Simulation summary

## TiSnS2Se2, sheet
vdW-DF-cx results
mean density of states in a window of roughly ±0.2 eV centred on EF: 0.158 states/eV per atom

## TaScMg2 (Pmm2)
DFT (PBEsol) results
distance from tantalum to the furthest atom in its first coordination sphere: 3.151 Å

## Al2Ti5C3 MAX phase
MACE-MPA-0 (machine-learned potential) results
atomic volume: 13 Å³ per atom

## Ge2Si3 (Cm), at 1 gigapascals
GFN1-xTB (tight binding) results
remark: doubtful
effective mass of electrons: 0.32 mₑ

## WC-type NbN, -1% strain applied along the [0001] axis
MACE-MPA-0 (machine-learned potential) results
atomic volume: 11 Å³ per atom
observed: unstrained NbN (P-6m2): volume 10.44 Å³/atom (diffraction)

## MoCo6Ca4O16 (Fmm2)
PBE+U results
max. atomic spin moment ms: 2.950 μ_B

## Sn3Si3C4Ge2 (P3m1), at 20 gigapascals
DFT (PBEsol) results
mean density of states in a window of roughly ±0.4 eV centred on EF: 0.148 states/eV per atom

## KGe3P3 (Pmc21)
BLYP+D3 results
calculated minimum direct band gap: 1.393 eV